Simulation summary

Crystal & Space group & Case & Method & Remark & Result & observed \\
\hline
karelianite (V$_2$O$_3$) & - & - & PBEsol+DMFT & - & largest lasting magnetic moment of any d shell in the paramagnetic regime 1.636 μB; largest equal-time local magnetic moment of any d shell 2.064 μB; m*/m$_{band}$ 4.990 & - \\
SiNi$_3$Ge$_2$ & #156 & - & PET-OMat-S (machine-learned potential) & - & ΔH$_f$ -0.15 eV atom⁻¹ & - \\
LiTiZr2O6 & I4/m & on the lattice of LiTiPb2O6 & DFT (LDA) & - & mean density of states in a window of roughly ±0.2 eV centred on E$_F$ 0.416 states/eV per atom; maximum spin magnetic moment on a single atom 0.000 μB & - \\
GeBi$_2$Te$_4$ & #166 & ε$_{biax}$ = -1% in the (10$\bar{1}$0) plane & r2SCAN+rVV10 & - & hole conductivity effective mass (directional harmonic mean) 0.124 mₑ; E$_{strain}$ 1.330 meV atom⁻¹; average in-plane stress (σ$_{xx}$ + σ$_{yy}$)/2 (tensile > 0) -0.658 GPa & - \\
C$_8$H$_8$I$_4$ & #14 & - & PET-MAD-S 1.6+D3(BJ) (machine-learned potential) & - & V/N 15.1 Å³ per atom & - \\
CdMg2ZnS4 & P3m1 & P3m1 order with 10% unlike pairs & SCAN+rVV10 & - & calculated E$_{gap}$ 2.05 eV & - \\
V$_6$Ga$_2$C & #139 & - & WC & doubtful: it includes the strain energy of another functional's geometry & ΔH$_f$ -0.31 eV atom⁻¹ & - \\
K$_2$CuC$_2$O$_6$ & #43 & pressurized to 6 GPa & r2SCAN+D3(BJ) & - & V/N 12.0 Å³ per atom & K2CuC2O6 (Fdd2) at ambient pressure: volume = 14.11 Å³/atom (diffraction) \\